## delafossite copper gallium oxide
HSE results
volume: 11 Å³ per atom
experimental value: volume 11.32 Å³/atom (diffraction)

## C16H4Cl4N4 in P-1, no. 2
r2SCAN+D3(BJ)-ATM results
volume: 13 Å³ per atom
experimental value: volume 12.89 Å³/atom (296 K, diffraction)

## WMoRuNi in Pmm2, +0.8% uniaxial strain along [010]
GGA-PBEsol results
volume: 14 Å³ per atom

## Y2NbVO8 in I-4m2, no. 119
HSE results
volume: 14 Å³ per atom

## Y3ScO6 in R-3, at 16 GPa
HSE results
volume: 13 Å³ per atom

## C10H8N2S2 in P21/c, at 2 GPa
r2SCAN+D3(BJ)-ATM results
volume: 9 Å³ per atom
experimental value: C10H8N2S2 (P21/c) at ambient pressure: volume 10.94 Å³/atom (153 K, diffraction)

## Ba2Ag2HfS5 in C2/m, no. 12
HSE results
volume: 24 Å³ per atom

## Ag2Ir5 in I4/mmm
r²SCAN results
volume: 15 Å³ per atom

## Zn3Sn3Se5Te in C2/m, no. 12
r²SCAN results
volume: 24 Å³ per atom

## Lu4ZrAg5 in P4/mmm, no. 123
HSE12s results
volume: 23 Å³ per atom

## ScIn5B2N8 in P3m1, no. 156
r²SCAN results
volume: 13 Å³ per atom

## MoRuCo in P63/mmc, no. 194
vdW-DF2 results
volume: 14 Å³ per atom